DFT results

compound & space group & case & theory & remark & result & experiment \\
\hline
HfZrSi4N6 & P3m1 & - & PET-OMat-S (machine-learned potential) & without LO-TO splitting & ω_max(Γ) 857 1/cm & - \\
gold & - & - & PW91 & - & average volume per atom 17.9 A^3/atom & volume = 16.96 Å³/atom (diffraction) \\
CuCo2AlO4 (copper cobalt aluminum oxide) & C2/m & +0.75% biaxial strain parallel to (001) & PET-OMAD-S (machine-learned potential) & - & energy relative to the unstrained structure 1.266 meV/atom; average in-plane stress (tensile positive) 2.708 GPa & - \\
Hf3Si3N8 & R3 & - & GLLB-SC & - & hole effective mass (harmonic mean over directions) 1.837 m0 & - \\
NbW3Se8 (niobium tungsten selenide) & Pmm2 & - & r2SCAN & doubtful & electronic DOS in a window of about ±0.4 eV centered on the Fermi energy 0.247 states/eV per atom & - \\
Cu2NBr & C2 & - & revPBE+D3(BJ) & - & average Fermi velocity 2.117 10⁵ m/s & - \\
antimony sulfobromide & Pnma & -1% biaxial strain parallel to (010) & PET-OMAD-S+D3(BJ) (machine-learned potential) & - & average volume per atom 23.7 A^3/atom & unstrained SbSBr (Pnma): volume = 26.18 Å³/atom (diffraction) \\
MnFeSb (manganese iron antimonide) & P4/nmm & - & PBE & - & average volume per atom 16.2 A^3/atom & - \\
Zr3Si5C4Ge4 & P3m1 & under 5 GPa & PBEsol & - & average volume per atom 16.4 A^3/atom & - \\
ordered MoS1.75Se0.25 & P3m1 & -0.5% biaxial strain parallel to (0001) & GFN1-xTB (tight binding) & doubtful: it relaxed to a cell whose proportions differ from the given one's by over 8% & average electron effective mass 0.82 m0 & - \\
ScGe2SbTe5 & P3m1 & - & r2SCAN+rVV10 & - & a 4.199 Å; unit cell dimension c 17.06 Å; crystallographic density Dx 6.056 g/cm^3; ⟨dNN⟩ 2.918 Å & - \\
cubic ZrO2 & Fm-3m & - & GW (G0W0@LDA) & - & calculated E_gap 4.91 eV & band gap = 5.8 eV (cubic fluorite, indirect) \\
Ge2SiN4 & Cc & -3% biaxial strain in the (010) plane & PBEsol & - & longest Si bond length in the first coordination shell 1.755 Å; strain perpendicular to the (010) plane 1.881 % & - \\
BaPbV2Se6 (barium lead vanadium selenide) & P-6m2 & under 6 GPa & PBE & - & electronic DOS in a window of about ±0.2 eV centered on the Fermi energy 0.726 states/eV per atom; spin polarisation near the Fermi level 62.17 %; maximum local spin moment 0.531 μB & - \\
Sc3InAlN5 (scandium indium aluminum nitride) & Cm & +1.2% biaxial strain parallel to (100) & r2SCAN & - & a 10.50 Å; b-axis lattice constant 3.193 Å; unit cell dimension c 7.792 Å; crystallographic density Dx 5.094 g/cm^3; ⟨dNN⟩ 2.172 Å; minimum first-shell distance around N 2.119 Å & - \\
WNiSi4 (tungsten nickel silicide) & R-3m & under 2.5 GPa & LAK & doubtful & electronic DOS in a window of about ±0.2 eV centered on the Fermi energy 0.129 states/eV per atom & - \\